DFT results

formula & space group & theory & B0 [GPa] & experiment \\
\hline
CrAu7 & Fm-3m & r2SCAN meta-GGA & 146 & - \\
YbMn2Sb2 & P-3m1 & r2SCAN meta-GGA & 49 & bulk modulus 42.17 GPa (single crystal, single-crystal XRD in a diamond anvil cell) \\